Computed values

Crystal  Space group  System  experiment  Functional  Remark  top zone-centre optical mode [cm^-1]
LiZn2AlSe4  I-4  -  -  PET-MAD-S 1.6 (machine-learned potential)  without LO-TO splitting  385
B2 NiAl  -  -  -  optB88-vdW  without LO-TO splitting  278
NbRuRhGa  F-43m  -  -  DFT (PBEsol)  without LO-TO splitting  192
RbLiZn3O4  Cm  -  -  SevenNet-l3i5+D3(BJ) (machine-learned potential)  without LO-TO splitting  590
MgTiO3  Cmcm  at the lattice parameters of MgGeO3  unstrained MgTiO3 (R-3): highest zone-centre phonon 714 cm⁻¹ (powder, 293 K, Raman spectroscopy)  DFT (PBEsol)  without LO-TO splitting  759
InRu2Al3  P4/mmm  -  -  PET-OMAD-S (machine-learned potential)  doubtful: it relaxed to a cell whose proportions differ from the given one's by over 8%; without LO-TO splitting  410
Na2CdI4  Cmmm  -  -  PBEsol+D3(BJ)  without LO-TO splitting  189
MgVO3  Cmcm  +0.8% biaxial strain parallel to (100)  -  DFT (r2SCAN)  without LO-TO splitting  981